First-principles data

[DFT (r2SCAN)] BMnW [P4/mbm], constrained to the MoWB lattice: calculated bandgap energy = 0.0 eV
[optB86b-vdW] MoRu6 [C2/m]: calculated bandgap energy = 0.0 eV
[DSH] scheelite-type O4ScV [I41/a], under uniaxial strain of -2.4% in the [110] direction: calculated bandgap energy = 4.8 eV [expt.: unstrained O4ScV (I41/amd): optical gap = 3.49 eV (77 K, lowest band of the luminescence excitation spectrum)]
[evGW0@PBEsol] ordered Ga0.4Al0.6P0.2As0.8 [Imm2]: calculated bandgap energy = 2.0 eV
[rev-vdW-DF2] β-O2Te, under uniaxial strain of -0.8% in the [001] direction: calculated bandgap energy = 2.0 eV [expt.: unstrained O2Te (Pbca): optical gap = 3.7 eV (optical absorption)]
[DD-RSH-CAM] O3S [P21/c], (001) biaxial strain, ε = +3%: calculated bandgap energy = 10.7 eV
[TPSS] BaSrTi2O6 [P4/mmm], -0.8% biaxial strain in the (001) plane: calculated bandgap energy = 1.9 eV [expt.: Ba0.5Sr0.5TiO3 (alloy, Pm-3m): optical gap = 3.96 eV (film)]
[DFT (r2SCAN)] Pb4SrTe5 [R-3m], (0001) biaxial strain, ε = +0.8%: calculated bandgap energy = 1.3 eV